CaS2O7 in P-1 | r2SCAN (remark: doubtful: it includes the strain energy of another functional's geometry) | formation energy per atom: -1.97 eV per atom
V4Mn5 in I4/mmm | r2SCAN | a: 8.544 Å | unit-cell parameter c: 2.852 Å | volumetric mass density: 7.633 g/cm^3 | nearest-neighbor distance averaged over all atoms: 2.451 Å | shortest V–neighbor distance in the first coordination shell: 2.448 Å | longest V bond length in the first coordination shell: 2.506 Å
MoAu5 in P-62m, -1% biaxial strain in the (0001) plane | HSE06 | N(E) within ~0.2 eV of E_F: 0.309 states/eV per atom | spin polarisation of the electronic states near the Fermi level: 6.06 % | max. atomic spin moment m_s: 1.203 μB | E_strain: 3.378 meV per atom | average in-plane normal stress (+ tensile, − compressive): -3.397 GPa
Pt2AgIn4 in R-3m | HSE06 | formation energy per atom: -0.45 eV per atom
C12H12Cl4N2Ni in P-1 | rev-vdW-DF2 (remark: doubtful: it includes the strain energy of another functional's geometry) | formation energy per atom: -0.19 eV per atom
C4N5S3 in P-1, at 4.5 GPa | r2SCAN+D3(BJ) | volume: 11.6 Å3/atom [experimental value: C4N5S3 (P-1) at ambient pressure: volume 13.91 Å³/atom (293 K, diffraction)]
PbSb in R3m | LDA | volume: 35.1 Å3/atom
Fe3AlN4 in R3m, +2.4% biaxial strain in the (0001) plane | PBEsol | a: 3.081 Å | unit-cell parameter c: 28.49 Å | volumetric mass density: 5.328 g/cm^3 | nearest-neighbor distance averaged over all atoms: 1.828 Å | shortest Al–neighbor distance in the first coordination shell: 1.855 Å | longest Al bond length in the first coordination shell: 1.958 Å
NaCl-type HgO, at 4 GPa | MS1 | volume: 14.2 Å3/atom [experimental value: HgO (Imm2) at ambient pressure: volume 16.13 Å³/atom (diffraction)]
Cd5HgS3Te3 in Cm, +0.8% biaxial strain in the (001) plane | HSE06 | computed band gap: 1.13 eV
Ta2GaC MAX phase in P63/mmc, at 8 GPa | PBEsol | volume: 13.5 Å3/atom
CaCo3CuB in P6/mmm | PBEsol+DMFT | largest lasting magnetic moment of any d shell in the paramagnetic regime: 0.514 μB | largest equal-time local magnetic moment of any d shell: 1.460 μB | quasiparticle mass renormalisation: 1.938
Ca2TiRh3 in R-3m, +2.4% biaxial strain in the (11-20) plane | PET-MAD-S 1.6 (machine-learned potential) | E_strain: 12.94 meV per atom | average in-plane normal stress (+ tensile, − compressive): 4.622 GPa
Rb2Ag2HfS4 in C222 | PBEsol | CBM effective mass: 0.35 m_0
Hf2TiS4Se2 in P3m1 | r2SCANh | computed E_g^dir: 0.801 eV
Ge2Si2C in Imm2, at 8 GPa | r2SCAN | longest Ge bond length in the first coordination shell: 2.329 Å | volumetric strain: -6.177 %